Simulation summary

| formula | space group | system | functional | remark | result | experiment |
|---|---|---|---|---|---|---|
| C8H24Cl2AuN4O8 | #2 | - | HSE06+D3(BJ) | doubtful: the cells may be in different spin or electronic states, so their differences needn't come from the stated change | computed E_gap 0.00 eV | - |
| Cd6TiO8 | #225 | at 2 GPa | DFT (r2SCAN) | - | volume 13.4 Å3/atom | - |
| C22H14N2O2S | #15 | -0.8% biaxial strain in the (100) plane | HSE06+D3(BJ) | - | computed E_gap 2.48 eV | - |
| MnRuZn4 | #71 | - | DFT-PBEsol | not the ground state | bulk modulus K 146 GPa | - |
| GaIn5As3Sb3 | #25 | +2.4% uniaxial strain along [100] | DFT (r2SCAN) | - | elastic strain energy 3.718 meV atom⁻¹; σ_uniaxial (tensile > 0) 1.504 GPa | - |
| ZrSe3 | P21/m | +3% biaxial strain in the (001) plane | r2SCAN+D3(BJ) | - | a 5.588 Å; unit-cell parameter b 3.872 Å; c-axis length 9.322 Å; calculated density 5.452 g/cm³; mean nearest-neighbor separation 2.545 Å; shortest Zr–X distance (X in the first shell) 2.747 Å | ZrSe3 (P21/m): a = 5.411, b = 3.749, c = 9.44 Å (on the paper's own axes) |
| ordered Si2.5Ge1.5C | #160 | - | GFN1-xTB (tight binding) | - | computed E_gap 0.00 eV | - |
| B2Al3P5 | R3m | - | DFT (r2SCAN) | - | calculated density 2.523 g/cm³; mean nearest-neighbor separation 2.136 Å; a 3.603 Å; c-axis length 45.23 Å; mean distance between the boron site and the 4 closest atoms 2.121 Å | - |
| Fe7Si | #139 | - | DFT (r2SCAN) | - | magnetization M 2.21 μB per atom | - |
| Ta7W | #65 | -2% uniaxial strain along [100] | OFR2 | - | DOS within ~0.2 eV of EF 1.199 states/eV per atom | - |
| In3GaAl2As6 | #8 | +2.4% biaxial strain in the (001) plane | SevenNet-l3i5 (machine-learned potential) | - | elastic strain energy 8.393 meV atom⁻¹; average in-plane stress (σxx + σyy)/2 (tensile > 0) 2.079 GPa | - |
| InAlO3 | #161 | -1.5% biaxial strain in the (0001) plane | hybrid DFT (HSE06) | - | average electron effective mass 0.32 m0 | - |